Benchmark for C2H7AsO2 (C2/c)

Volume: calculated: r2SCAN+rVV10 9.29 Å³/atom | lab: 9.77 Å³/atom (200 K, diffraction)